First-principles data

MgMoO4 (magnesium molybdate) in I41/a, No. 88 | HSE06 | calculated smallest direct gap: 3.959 eV; vs experimental value: MgMoO4 (C2/m): band gap 4.97 eV (single crystal, optical absorption edge)
Cs2SnCd2Te4 in C2/m, No. 12, same cell size and shape as Rb2SnCd2Te4 | HSE06 | calculated smallest direct gap: 1.736 eV